Simulation summary

wurtzite indium nitride in P63mc, +1.5% uniaxial strain along [0001] by PET-OMat-S (machine-learned potential) => average volume per atom 16.2 Å³/atom; vs measured: unstrained InN (P63mc): volume = 15.39 Å³/atom (diffraction)
Ta3NbC4 (tantalum niobium carbide) in Pm-3m, +1.6% biaxial strain in the (001) plane by PBE => total DOS at the Fermi energy 0.349 states/eV per atom, average in-plane normal stress (+ tensile, − compressive) 9.762 GPa
Ta2ReMoP4 (tantalum rhenium molybdenum phosphide) in P3m1 by r²SCAN => N(E) within ~0.2 eV of EF 0.397 states/eV per atom
MnCoPd2 intermetallic in Pmmm, +0.5% uniaxial strain along [001] by AM05 => net magnetization 1.55 μ_B/atom